r2SCAN run on Cu2 Ga1 O4 Sc1 in P-3m1, at 3 GPa finished: calculated minimum vertical band gap = 2.172 eV
HSEsol run on α-cristobalite silicon dioxide finished: calculated minimum vertical band gap = 7.362 eV [experiment: SiO2 (P42/mnm): optical gap 8.75 eV (single crystal, 290 K, optical absorption threshold)]
GLLB-SC run on SnSe, sheet, +1% biaxial strain in its plane finished: calculated minimum vertical band gap = 1.538 eV
GW (G0W0@PBE) run on Al2 As1 Ga2 P3 in Pm finished: calculated minimum vertical band gap = 2.138 eV
PBE run on LN in Pm-3m finished: calculated minimum vertical band gap = 2.483 eV [experiment: LiNbO3 (R3c): smallest direct gap 3.9 eV (single crystal, 298 K, direct transition)]
HSE06 run on gray selenium (Se) finished: calculated minimum vertical band gap = 1.136 eV [experiment: smallest direct gap 1.95 eV (at an unstated temperature)]
HSE06 run on Mo3 S4 Se2, free-standing 2D crystal finished: calculated minimum vertical band gap = 2.274 eV
PBEsol run on ordered Hf0.75Ti0.25O2 in Cmmm finished: calculated minimum vertical band gap = 1.699 eV
HSEsol run on Cd2SeTe in P-4m2 finished: calculated minimum vertical band gap = 1.265 eV
GFN1-xTB (tight binding) run on moissanite-6H (silicon carbide), +1.2% biaxial strain in the (11-20) plane finished: calculated minimum vertical band gap = 2.956 eV [experiment: unstrained SiC (3C, F-43m): smallest direct gap 6.0 eV (298 K)]
PBE run on beta-tin(IV) nitride (remark: doubtful: the gap is so narrow that the bands may be crossed or inverted) finished: calculated minimum vertical band gap = 0.033 eV [experiment: Sn3N4 (γ, spinel, Fd-3m): band gap 1.6 eV (direct, approximate)]
PBE0@PBE run on Al3 La2 O9 Y1 in Cmmm, at 12 GPa finished: calculated minimum vertical band gap = 6.028 eV
HSE06 run on ordered Cd0.5Zn0.5O in P3m1, -1.5% biaxial strain in the (0001) plane finished: calculated minimum vertical band gap = 0.844 eV
PBEsol run on Cd1 Cl1 S2 Sc1 in P2/m finished: calculated minimum vertical band gap = 1.113 eV
vdW-DF-C09 run on WMoO4 in P-6m2 finished: calculated minimum vertical band gap = 1.295 eV
HSE06@PBE run on Al1 La1 Se8 Ta2 in C2 finished: calculated minimum vertical band gap = 1.302 eV
HSE06@PBE run on Cs2ClBr in P4/mmm, on the lattice of Tl2ClBr finished: calculated minimum vertical band gap = 5.830 eV
vdW-DF run on F8 Ge1 Pb2 Sn1 in P4mm finished: calculated minimum vertical band gap = 3.691 eV
PBE+D3 run on mercury indium sulfide in I-4, at 2 GPa finished: calculated minimum vertical band gap = 1.103 eV [experiment: HgIn2S4 (Fd-3m) at ambient pressure: smallest direct gap 1.75 eV (optical reflection)]
PBEsol+D3 run on alpha-CsPbI3 in Pm-3m finished: calculated minimum vertical band gap = 1.039 eV
HSEsol run on ordered Cd0.5Hg0.5I2 in P-4m2 finished: calculated minimum vertical band gap = 2.306 eV
HSE06@PBE run on Ba2 Hf1 O6 Zr1 in P4/mmm, -2.4% biaxial strain in the (110) plane, other dimensions held finished: calculated minimum vertical band gap = 5.323 eV
PBE run on Ba1 Hf2 O6 Sr1 in P4/mmm finished: calculated minimum vertical band gap = 3.834 eV
HSE06@PBE run on Al3 As2 P1 in I-4m2, +3.6% uniaxial strain along [001] finished: calculated minimum vertical band gap = 2.610 eV